Calculated properties

PET-OMAD-S (machine-learned potential) run on Ba2Zn2Pb (space group C2/c) finished: enthalpy of formation = -0.29 eV/atom
DFT-r2SCAN run on CuGe2P3 (space group Cc) finished: unit-cell edge length a = 6.533 Å, lattice constant b = 11.34 Å, unit-cell parameter c = 6.549 Å, mass per unit volume = 4.373 g cm⁻³, mean nearest-neighbour distance = 2.268 Å, interaxial angle β in the conventional cell = 109.2 degrees [experiment: CuGe2P3 (phase not stated): density = 4.318 g/cm³]
DFT-r2SCAN run on CdCu7O8 (space group P3m1), biaxial ε_∥ = -1%, (0001) plane finished: average DOS within approximately ±0.4 eV of the Fermi level = 1.007 states/eV per atom, energy relative to the unstrained structure = 1.040 meV atom⁻¹, mean in-plane stress (negative in compression) = -1.424 GPa
r2SCAN+D3(BJ) run on C28H30O2S2 (space group P-1), at 2 gigapascals finished: unit-cell edge length a = 4.709 Å, lattice constant b = 7.559 Å, unit-cell parameter c = 14.56 Å, mass per unit volume = 1.504 g cm⁻³, mean nearest-neighbour distance = 1.165 Å, minimum distance from C to its nearest neighbors = 1.079 Å [experiment: C28H30O2S2 (P-1): a = 5.118, b = 7.873, c = 15.815 Å (single crystal, 293 K, single-crystal X-ray diffraction, on the paper's own axes)]